Simulation summary

HSE06 run on Cs3SO4F (space group P-43m) finished: calculated least direct gap = 6.12 eV, density = 4.00 g/cm³, energy above competing phases = 23 meV/atom
r2SCANh run on TaBiO4 (space group Pnc2) finished: formation energy = -2.35 eV/atom
r2SCAN+rVV10 run on AcKPoTe (space group P-6m2) finished: formation energy = -1.58 eV/atom
HSEsol run on Li2CdSnS4 (space group Pmn21) finished: formation energy = -0.97 eV/atom
G0W0 from r2SCAN run on Rh2NiO4 (space group Imma), start: r²SCAN finished: band gap by G0W0 from r2SCAN = 1.47 eV, least direct gap within one spin by G0W0 from r2SCAN = 1.53 eV, splitting of the conduction edge between the spins by G0W0 from r2SCAN = 0.00 eV, splitting of the valence edge between the spins by G0W0 from r2SCAN = 0.00 eV
PBE run on La2O2S (space group I4/mmm) finished: calculated band gap = 2.74 eV
r2SCAN run on PtLi4N2 (space group Immm) finished: volume = 13.0 Å³/atom
r2SCAN+rVV10 run on RhRbOF4 (space group C2/m) finished: net magnetic moment = 0.00 μB/atom
r2SCAN run on CuLiSe (space group Pnma) finished: volume = 19.3 Å³/atom
PBE run on ZrSiO4 (space group I41/amd) finished: formation energy = -3.12 eV/atom; vs experiment: formation enthalpy = -2033.4 kJ/mol (zircon, 298 K)
HSE06 run on skutterudite Co2Ge3Te3 (space group R-3) finished: calculated least direct gap = 1.16 eV; vs experiment: band gap = 0.77 eV (n-type)
r2SCAN run on Be4MoMg (space group F-43m) finished: formation energy = 0.10 eV/atom
r2SCAN run on EuAg5 (space group P6/mmm) finished: volume = 21.2 Å³/atom; vs experiment: volume = 21.17 Å³/atom (diffraction)
PBE run on Co2NbTi5 (space group P-4m2) finished: density = 6.18 g/cm³, energy above competing phases = 78 meV/atom, cohesive energy = 5.57 eV/atom, states at Fermi level = 1.57 per eV per atom
G0W0 with spin-orbit coupling run on Ba2B5O9Cl (space group C2) finished: calculated band gap = 7.91 eV; vs experiment: Ba2B5O9Cl (Pnn2): optical gap = 6.56 eV (powder, 300 K, UV-vis-NIR diffuse reflectance)
r2SCAN run on Al3Be2B4 (space group P-3m1) finished: formation energy = 0.14 eV/atom